First-principles data

Task: estimate the PBE+U result for Ni3AlB6O15 in R3.
Answer: calculated k-mesh bandgap (can be wider than the actual bandgap, values under 0.1 eV given as 0) 0.41 eV

Task: estimate the r2SCAN result for LuSi$_{2}$NbO$_{8}$ in I-4m2, tetragonal.
Answer: electron band mass 2.20 m0

Q: What does r2SCAN+rVV10 give for WSTe in P-6m2?
A: The E$_{form}$ is -0.43 eV/atom.

Q: What does PBEsol give for zinc blende cadmium oxide (+1% biaxial strain in the (110) plane)?
A: The volume is 16.4 A^3/atom.
Experimentally, unstrained CdO (Fm-3m) has a volume of 12.94 Å³/atom (diffraction).

Task: estimate the SevenNet-0 (machine-learned potential) result for W$_{3}$Mo$_{2}$Si$_{10}$ in C2/m, monoclinic.
Answer: G$_{H}$ 59.85 GPa, Young's modulus (Voigt–Reuss–Hill average) 164.3 GPa, Poisson's ratio (Voigt–Reuss–Hill average) 0.372, longitudinal wave speed c$_{L}$ in a polycrystal 5.962 km/s, transverse sound velocity v$_{t}$ of the polycrystalline aggregate 2.687 km/s and θ$_{D}$ from the mean sound velocity 377.2 K

Q: What does MACE-MPA-0+D3(BJ) (machine-learned potential) give for magnesium hafnate (MgHfO$_{3}$) in P4mm, tetragonal?
A: The volume is 13.9 A^3/atom.

Task: estimate the SevenNet-l3i5+D3(BJ) (machine-learned potential) result for fluorite-type silica.
Answer: volume 7.9 A^3/atom
When SiO2 (P3221) is measured, the volume is 12.56 Å³/atom (298 K, diffraction).

Q: What does PBE give for LuBiAl$_{2}$O$_{6}$ in R3, rhombohedral?
A: The a-axis length is 5.342 Å, the c is 13.20 Å, the mass per unit volume is 8.153 g/cm3, the average distance from each atom to its closest neighbor is 1.986 Å, the shortest center-to-vertex distance in the Al coordination polyhedron is 1.890 Å and the largest Al–ligand distance in the first coordination shell is 1.984 Å.

Task: estimate the PBEsol result for Y$_{3}$InP$_{4}$ in Pm-3m, cubic.
Answer: E$_{form}$ -1.19 eV/atom

Q: What does PBE give for beta-tin Si in I41/amd?
A: The volume is 15.4 A^3/atom.
In experiments on Si (Fd-3m), the volume is 20.02 Å³/atom (298 K, diffraction).

Q: What does PBEsol give for an isolated sheet of niobium diselenide (NbSe$_{2}$) (-1% uniaxial strain along a shortest lattice vector)?
A: The calculated E$_{g}$ is 0.00 eV.

Q: What does PBE give for In$_{3}$GaP$_{4}$ in P-43m, cubic (-2% uniaxial strain along [110])?
A: The lowest optical-branch frequency at the BZ center (negative for an imaginary mode) is 65.09 1/cm.